Ni4H (P-43m) by r2SCAN meta-GGA → net moment 0.47 μB per atom
triclinic Hg₂FeWO₆ (#2) by r²SCAN+U → largest atomic moment 3.92 μB, magnetisation 0.00 T, lead of parallel spins over the best other order -20 meV per magnetic atom
tetragonal MnCoRuP (#129) by r2SCAN meta-GGA → volume 11.8 Å³ per atom
monoclinic Mn₃CrO₈ (#12) by r²SCAN+U → swelling on filling with Li 5.1 %, mean voltage on filling with Li 2.86 V, mean binding energy of Li in the voids 2.86 eV per atom, Li atoms taken up per formula unit 1, energy above rivals once filled with Li 87 meV per atom
cubic ScCo₂Zn (#225) by r2SCAN meta-GGA → bulk modulus 105 GPa
monoclinic RuVO₂F₆ (#7) by r²SCAN+U → energy of formation -2.20 eV per atom
NaZr2VF11 (C2/m) by r2SCAN meta-GGA → volume 14.4 Å³ per atom
MnRh3N (Pm-3m) by r2SCAN meta-GGA → volume 13.1 Å³ per atom
BaMn(SeO4)2 (P321) by r2SCAN meta-GGA → energy of formation -1.51 eV per atom
tetragonal RbKNa₄P₂ (#123) by r2SCAN meta-GGA → density 2.43 g/cm³, energy above competing phases 42 meV/atom, cohesive energy 1.98 eV/atom
TbPtIn (P-62m) by DFT (PBE) → energy of formation -0.99 eV per atom
orthorhombic YPtIn (#62), nonmagnetic calculation by r2SCAN meta-GGA → calculated band gap 0.00 eV [measured: YPtIn (P-62m): band gap = 0 eV (a metal, no gap)]